Computed values

- ScBa2AsS6 in Fm-3m, cubic: SCAN calculated E_gap 0.0 eV
- SnAu2BaS4 in I222, orthorhombic: r2SCAN meta-GGA calculated E_gap 1.2 eV
- ordered Ga0.75Al0.25As in Amm2, orthorhombic: GW (G0W0@HSE06) calculated E_gap 1.9 eV [expt.: Ga0.75Al0.25As (alloy, F-43m): band gap 1.81 eV (film, 300 K, direct, reflectivity)]
- Pd2Lu2Ge in Immm, orthorhombic: DFT-LDA calculated E_gap 0.0 eV
- AlScCO in P63mc, hexagonal: r2SCAN meta-GGA calculated E_gap 1.5 eV
- FePTe in P21/c, monoclinic: evGW@r2SCAN calculated E_gap 1.2 eV
- C2F4S2 in P21/c, monoclinic: rVV10 calculated E_gap 3.0 eV
- RuSi in F-43m: HSE06 hybrid DFT calculated E_gap 0.6 eV [expt.: RuSi (P213): band gap 0.31 eV (activated resistivity)]